Simulation summary

[r2SCAN meta-GGA] KZn4P2As (space group P4/mmm), on the lattice of RbZn4P2As (remark: without LO-TO splitting): highest optical phonon frequency at Γ = 309 cm^-1
[GFN1-xTB (tight binding)] Ga5As4Sb (space group I-4m2): lowest zone-center optical phonon frequency (negative if imaginary) = 31.57 cm^-1
[r2SCAN meta-GGA] ordered Cs₀.₂K₀.₂Na₀.₆H (space group #8) (remark: doubtful: the cell and its end members may not have kept one structure): ΔE_mix vs. C2/m CsK₄H₅ and C2/m CsNa₄H₅ = 18.98 meV/atom
[DFT (PBEsol)] Ta₃VW₂C₃ (tantalum vanadium tungsten carbide) (space group #156) (remark: without LO-TO splitting): highest optical phonon frequency at Γ = 686 cm^-1
[PET-MAD-S 1.6 (machine-learned potential)] ScAuS2 (space group P3m1): volume = 20.6 Å3/atom
[PBEsol on HSE06 bands+SOC] ordered In₀.₅Ga₀.₅N (space group #115), at 5 GPa: 300 K electron mobility averaged over x, y and z = 2845 cm²/(V s), electron mobility perpendicular to the c axis at 300 K = 2944 cm²/(V s), μn (∥ c, T = 300 K) = 2648 cm²/(V s), hole mobility at 300 K averaged over x, y and z = 132.7 cm²/(V s), mobility of holes parallel to the basal plane at T = 300 K = 140.9 cm²/(V s), μh (∥ c, 300 K) = 116.3 cm²/(V s)
[HISS] Y₆Ge₃SeS₂ (space group #12): electronic DOS in a window of about ±0.4 eV centered on the Fermi energy = 0.140 states/eV per atom, ΔE_mix vs. R-3m Y₂GeSe and R-3m Y₂GeS = 3.590 meV/atom
[r²SCAN+rVV10] Co₃NiGeSi₃ (space group #146): heat of formation = -0.37 eV/atom
[r²SCAN+SOC] CaZn₂SnSi (calcium zinc tin silicide) (space group #119): calculated VBM–CBM gap = 0.00 eV
[PBEsol+D3(BJ)] zinc-blende GaN, +1.2% biaxial strain in the (110) plane: εs = 10.6; vs experiment: unstrained GaN (zincblende, F-43m): static permittivity = 9.4 (300 K)
[r2SCAN meta-GGA] Fe₆InSi (iron indium silicide) (space group #123) (remark: doubtful: it relaxed to a cell whose proportions differ from the given one's by over 8%): electronic DOS in a window of about ±0.2 eV centered on the Fermi energy = 0.506 states/eV per atom, near-EF spin polarization = -34.24 %, arithmetic mean of the Voigt and Reuss shear moduli = 51.68 GPa, E_VRH = 139.7 GPa, C11 = 200.1 GPa, C12 = 145.7 GPa
[r2SCAN meta-GGA] cubic perovskite KMgF₃, +3.38% shear strain between [001] and [110]: lowest zone-center optical phonon frequency (negative if imaginary) = 152.0 cm^-1, lattice thermal conductivity (κxx + κyy + κzz)/3 at 300 K = 7.561 W m⁻¹ K⁻¹, average lattice thermal conductivity of the isotopically pure crystal at 300 K = 7.632 W m⁻¹ K⁻¹; vs experiment: unstrained KMgF3 (Pm-3m): thermal conductivity = 10 W/(m K) (295 K)
[HSE12s] CaSrSi (calcium strontium silicide) (space group #216): calculated VBM–CBM gap = 0.84 eV
[DFT (PBEsol)] Rb2KTeH (space group P4/mmm): lowest zone-center optical phonon frequency (negative if imaginary) = 43.54 cm^-1, average ε∞ = 4.021, long-wavelength refractive index n∞ averaged over polarisation directions = 2.005, refractive index difference ne − no = -0.012
[PET-MAD-S 1.6 (machine-learned potential)] ordered Cd₀.₂Hg₀.₆Zn₀.₂Te (space group #44), at 2 GPa: lowest zone-center optical phonon frequency (negative if imaginary) = 17.99 cm^-1
[SevenNet-0+D3(BJ) (machine-learned potential)] ordered Al₃.₅Ga₀.₅CO₄ (space group #8): polycrystalline transverse sound velocity = 4.085 km/s, Debye characteristic temperature from elastic data = 586.0 K
[DFT (PBEsol)] Cu₂CdSiSTeSe₂ (space group #8): hole effective mass (harmonic mean over directions) = 0.179 m₀, arithmetic mean of the Voigt and Reuss shear moduli = 25.81 GPa, E_VRH = 68.85 GPa, Γ-point frequency of the computational cell's topmost phonon branch = 450.2 cm^-1, ΔE_mix vs. Cm Cu₂CdSiSTe₃ and Cm Cu₂CdSiSSe₃ = 5.213 meV/atom, Poisson's ratio νH in the Hill approximation = 0.334
[DFT (PBEsol)] Sr2AlO3H (space group I4mm), at 6 GPa: lowest zone-center optical phonon frequency (negative if imaginary) = 140.6 cm^-1, average ε∞ = 3.932, long-wavelength refractive index n∞ averaged over polarisation directions = 1.983, refractive index difference ne − no = 0.034
[SevenNet-0 (machine-learned potential)] Ta₃Fe₃Ni₃Al₂Ga (space group #44): bulk elastic modulus = 198 GPa
[SevenNet-0 (machine-learned potential)] CdSn2As2 (space group R-3m) (remark: without LO-TO splitting): highest optical phonon frequency at Γ = 156 cm^-1
[r2SCAN meta-GGA] Ti₂IrSi₃ (titanium iridium silicide) (space group #123), on the lattice of Ru2IrSi3: ρλ along the c-axis = 13.73 10⁻¹⁶ Ω m²
[r2SCAN meta-GGA] Pt4Pd6LiCu (space group I4/mmm): heat of formation = -0.11 eV/atom
[LAK] ordered BaZnSi₀.₅Ge₀.₅ (space group #187), on the lattice of Ba2Zn2SiSn: electronic DOS in a window of about ±0.2 eV centered on the Fermi energy = 0.147 states/eV per atom
[r2SCAN meta-GGA] GaAl₂As₃ (gallium aluminum arsenide) (space group #119), -2% uniaxial strain along [001]: unit-cell parameter a = 4.040 Å, unit-cell parameter c = 16.67 Å, density = 4.254 g cm⁻³, average nearest-neighbor distance = 2.450 Å, smallest first-neighbour distance of gallium = 2.455 Å, maximum distance from Ga to its first-shell neighbors = 2.455 Å